Computed values

| Crystal | Symmetry | System | Method | Remark | Calculated VBM–CBM gap [eV] | measured |
|---|---|---|---|---|---|---|
| TiIrGe | P-62m, hexagonal | - | PBEsol | - | 0.0 | TiIrGe (Pnma): band gap 0 eV (a metal, no gap) |
| CaHOF | Pmn2<sub>1</sub>, orthorhombic | (100) surface plane, 10.6 Å film | HSE06 | - | 5.8 | - |
| ScRhPtIn | I-4m2, tetragonal | (100) surface plane, 12.8 Å film | HSE06 | - | 0.0 | - |
| Fe<sub>4</sub>CoAl | - | (110)-oriented slab, about 8 Å thick | AM05 | - | 0.0 | - |
| Pd<sub>3</sub>Au<sub>2</sub>In<sub>2</sub>Sn | R3m, rhombohedral | (11-20) surface plane, 4.4 Å film | GAM | - | 0.0 | - |
| Fr<sub>4</sub>OCl<sub>2</sub> | - | (100)-oriented slab, about 14 Å thick (on the ordered crystal's own axes), with Cs for the outermost Fr | HISS+SOC | - | 1.9 | - |
| Ag<sub>6</sub>AsPO<sub>8</sub> | R3, rhombohedral | - | HLE16 | - | 2.0 | - |
| AlSiO<sub>3</sub> | P-31m, trigonal | (10-10) surface plane, 4.1 Å film | HSE06 | - | 4.4 | - |
| AgAt | F-43m | (110) surface, 11.7 Å film | optB86b-vdW | doubtful: the cells may differ in a second way, such as a distortion that only some of them made, so their differences needn't come from the stated change | 0.9 | - |
| LaMnSbO<sub>6</sub> | P312, trigonal | - | HISS | - | 4.9 | - |
| Hf<sub>2</sub>ZrCo<sub>3</sub> | P4/mmm, tetragonal | (110) surface plane, 4.4 Å film | r2SCAN | - | 0.0 | - |
| MgWRh<sub>2</sub> | P4/mmm, tetragonal | (110) surface plane, 4.0 Å film | HISS | - | 0.0 | - |
| CsRb<sub>3</sub>Hg<sub>4</sub> | P1, triclinic | - | HSE06 | - | 0.0 | - |
| TaNb<sub>2</sub>Ge<sub>2</sub> | P4/mbm, tetragonal | (101) surface plane, 9.4 Å film | rev-vdW-DF2 | - | 0.0 | - |
| MgLa<sub>2</sub>Co<sub>2</sub> | Immm, orthorhombic | (010) surface plane, 5.7 Å film | AM05 | - | 0.0 | - |
| BaPtAuBiSb | P2<sub>1</sub>/m, monoclinic | (100) surface plane, 9.8 Å film | PBEsol | - | 0.0 | - |